Within PET-OMAD-S+D3(BJ) (machine-learned potential), InSbS3 [Pmn21] is found to have a bulk modulus of 30 GPa.
ordered Cs<sub>1.5</sub>Rb<sub>0.5</sub>S [P-4m2] was studied in optPBE-vdW, where its calculated band gap equals 1.7 eV.
ordered Cs<sub>1.5</sub>Rb<sub>0.5</sub>AuP [Pm] (ε<sub>biax</sub> = -3% in the (001) plane) was studied in r2SCAN, where its longest distance from P to its first shell of neighbours equals 2.402 Å.
SrAl2Bi2 [P63/mmc] was studied in r2SCAN, where its lowest optical phonon at the zone centre (negative if imaginary) equals 30.87 cm⁻¹.
SnAlNaTe<sub>3</sub>Se [P1] was studied in PET-OMat-S (machine-learned potential), where its bulk modulus equals 15 GPa.
Within HSE12s, RuPt2Zn [P4/mmm] is found to have a calculated band gap of 0.0 eV.
In the lab, CdTe (F-43m) shows a volume of 34.01 Å³/atom (diffraction). wurtzite CdTe [P63mc] was studied in Stillinger-Weber (force field), where its volume equals 34 Å³ per atom.
When Ga0.5Al0.5N (alloy, P63mc) is measured, the electron mobility is 74 cm²/(V s) (film, 4.4e+18 carriers per cm³, n-type, Si-In co-doped) and the electron mobility is 33.6 cm²/(V s) (film, doped, 1.4e+18 carriers per cm³, 295 K, Hall mobility, van der Pauw Hall effect). When Ga0.5Al0.5N (alloy, wurtzite, P63mc) is measured, the hole mobility is 2.7 cm²/(V s) (film, 2.2e+17 carriers per cm³, p-type, Mg-doped, on AlN/sapphire template). ordered Ga<sub>0.5</sub>Al<sub>0.5</sub>N [R-3m] (pressurized to 4 GPa) was studied in PBEsol on HSE06 bands + SOC, where its electron mobility at 300 K (mean over directions) equals 594.0 cm²/(V s), its electron mobility at 300 K (in the basal plane) equals 564.8 cm²/(V s), its electron mobility at 300 K (along c) equals 652.5 cm²/(V s), its hole mobility at 300 K (mean over directions) equals 44.03 cm²/(V s), its hole mobility at 300 K (in the basal plane) equals 42.95 cm²/(V s) and its hole mobility at 300 K (along c) equals 46.18 cm²/(V s).
Within PBEsol, MoP<sub>2</sub> [C2/m] (pressurized to 6 GPa) is found to have a volume of 14 Å³ per atom.
Within LDA, Cu<sub>3</sub>PtHg<sub>2</sub> [P-3m1] is found to have a density of states within about 0.2 eV of the Fermi level of 0.326 states/eV per atom.
Within HSE06, Ti2Ni3 [C2/m] is found to have a density of states within about 0.4 eV of the Fermi level of 0.564 states/eV per atom.
PtCa<sub>2</sub>Se [P4/mmm] was studied in PBEsol (remark: doubtful), where its hole mass (harmonic mean over directions) equals 0.240 m_e.